Computed values

crystal; symmetry; case; method; result; measured
CsGeB₃O₇; #33; geometry optimized with r2SCAN; PBEsol-1/2; calculated smallest direct band-gap energy Eg,dir 6.91 eV; band gap = 5.76 eV
Ag₂Nb(S₂)(P₂S₆); #62; geometry optimized with r2SCAN; mTASK; calculated energy band gap 2.47 eV; -
KCN; #59; -; DFT (PBE); "cell parameter a 4.255 angstrom; unit-cell edge length b 6.234 angstrom; lattice constant c 5.334 angstrom"; a = 4.192 Å (5 K, neutron powder diffraction, on the paper's own axes)
GdAg₂; #139; -; B3LYP; m_spin(Gd) 7.13 Bohr magnetons; -
tetragonal TlInSe₂; #140; structure relaxed with r2SCAN+rVV10; HSE06 hybrid DFT; calculated energy band gap 1.10 eV; band gap = 1.21 eV (single crystal, indirect)
monoclinic GeP; #12; structure relaxed with r2SCAN+rVV10; diffusion Monte Carlo; energy required to separate the solid into free neutral atoms 3.54 eV per atom; -
rock-salt LaN; #225; -; DFT-LDA; heat of formation -1.52 eV per atom; formation enthalpy = -72 kcal/mol (NaCl type)
Cs₂AgVS₄; #70; -; LAK; cell volume per atom 32.3 Å^3/atom; volume = 30.87 Å³/atom (diffraction)
OsSe₂; #205; -; BEEF-vdW; heat of formation -0.11 eV per atom; formation enthalpy = -28.7 kcal/mol (298 K)
SrCd₂Sb₂; #164; -; r2SCAN+D3; "cell parameter a 4.719 angstrom; lattice constant c 7.805 angstrom"; a = 4.709, c = 7.822 Å (diffraction)
hexagonal Pr₂O₃; -; -; vdW-DF3-opt2; cell volume per atom 15.8 Å^3/atom; Pr2O3 (P321): volume = 15.40 Å³/atom (diffraction)
B1 RbF; -; -; r2SCAN0; εs 6.0; static permittivity = 6.48 (290 K)